First-principles data

PBE+D3(BJ) gives ZrWTe4 in Cm (at 3 GPa) a volume of 25 Å³ per atom.
MACE-MPA-0 (machine-learned potential) gives TiNbN2 in P4/mmm a formation energy of -1.3 eV per atom.
rev-vdW-DF2 gives NbTa2VN4 in P3m1 (on the lattice of ZrTa2NbN4) a magnetic moment of 0.0 μB per atom.
When Si3N4 (P63/m) is measured, the volume is 10.40 Å³/atom (295 K, diffraction). PET-OMat-S+D3(BJ) (machine-learned potential) gives willemite-II silicon nitride a volume of 10 Å³ per atom.
In the lab, HfSi2 (Cmcm) shows a band gap of 0 eV (metallic, no gap). WC predicts that hafnium disilicide in Immm has a calculated band gap of 0.0 eV.
DFT (PBE) gives AlIn3P4 in Cm (-1.6% uniaxial strain along [001]) a volume of 25 Å³ per atom.
DFT (PBE) gives Zn2CdNiO4 in Cm a volume of 13 Å³ per atom.
GFN1-xTB (tight binding) gives Si5C3Ge2 in R3m (+0.5% biaxial strain in the (0001) plane) a calculated band gap of 0.0 eV.
MACE-MPA-0 (machine-learned potential) gives Zn8S5Se3 in P3m1 a bulk modulus of 64 GPa.
r2SCAN meta-GGA predicts that SnSi2O6 in C2 has a volume of 14 Å³ per atom.
PBE+U gives Sr2VP2O9 in Cc a largest spin moment on one atom of 1.060 μB.
DFT (PBEsol) predicts that MoO2 in Fd-3m has a bulk modulus of 108 GPa.